Crystal  Symmetry  Case  observed  Functional  V/N [Å3/atom]
RuCo5  C2/m  -2% biaxial strain in the (100) plane  -  PBEsol  11
ZrO2 (zirconia)  Pca21  (100) in-plane biaxial strain of +1%  unstrained ZrO2 (Pca21): volume 11.28 Å³/atom (diffraction)  PBE  12
Hg2SSe  P3m1  -  -  r2SCAN  28
BiS4V  P2/m  -  -  PBE+D3(BJ)  20
CdPbSeTe  R3m  (0001) in-plane biaxial strain of -1.5%  -  PBE  29
C2NbSi  P63mc  -  -  LDA  12
GaInMgO4  R3m  -  -  SevenNet-0 (machine-learned potential)  12
AlGa5N6  P3m1  (0001) in-plane biaxial strain of -1.5%  -  PBEsol  11
Al2GaO6Sc  R3  -  -  SevenNet-l3i5 (machine-learned potential)  10
N2TaTi  P3m1  -  -  PBE  13
CGe3  P63mc  (0001) in-plane biaxial strain of +0.75%  -  GFN1-xTB (tight binding)  19
Bi2Ca2O5  P21/c  -  -  PBEsol  15
SbNbS4  P-6m2  +1% biaxial strain in the (0001) plane  -  PBE+D3(BJ)  20
CoNiSi4  P4/mmm  (001) in-plane biaxial strain of -4.5%  -  GFN1-xTB (tight binding)  14
In2PSb  P-4m2  -  -  LDA  29
CsKMgSe2  P-4m2  -  -  r2SCAN  34
B2 PdTi  -  -  volume 16.08 Å³/atom (diffraction)  r2SCAN  16
HfO4Sn  Cmmm  -  -  PBEsol  12
Ge9Si  R3m  -  -  PBEsol  23
HfWO5  Pmm2  -  -  PBE  14
SrZrO3  Pnma  -  volume 13.79 Å³/atom (diffraction)  PBE  14
MoSiC2  P3m1  -1.5% uniaxial strain along [0001]  -  PET-OMat-S (machine-learned potential)  12
AlGa3In4N7P  Pm  (001) in-plane biaxial strain of +4.5%  -  GFN1-xTB (tight binding)  17
Ba4BiSb  I4mm  (001) in-plane biaxial strain of -2%  -  PET-OMat-S (machine-learned potential)  44